Calculated properties

With GGA-PBEsol, we obtain for ordered ZnS<sub>0.25</sub>Se<sub>0.25</sub>Te<sub>0.5</sub> (Cm) (under uniaxial strain of +3% in the [010] direction) (remark: without LO-TO splitting) a highest-frequency Γ mode without LO–TO splitting of 297 cm^-1.

With GGA-PBEsol, we obtain for Au<sub>2</sub>Nb<sub>3</sub> (I4/mmm) (under uniaxial strain of -1.5% in the [100] direction) a volume of 17.2 Å³/atom. Experimentally, unstrained Au2Nb3 (I4/mmm) has a volume of 17.34 Å³/atom (diffraction).

With Stillinger-Weber (force field), we obtain for Cd3ZnSTe3 (R3m) a modulus of rigidity (Hill average) of 22.99 GPa, a Young's modulus (Voigt–Reuss–Hill average) of 59.59 GPa, an elastic stiffness coefficient c<sub>11</sub> of 82.35 GPa, an elastic stiffness coefficient c<sub>12</sub> of 33.60 GPa, an elastic stiffness coefficient c<sub>13</sub> of 30.55 GPa and an elastic stiffness coefficient c<sub>33</sub> of 83.96 GPa.

With GGA-PBEsol, we obtain for LaSH (P63/mmc) a volume of 17.3 Å³/atom.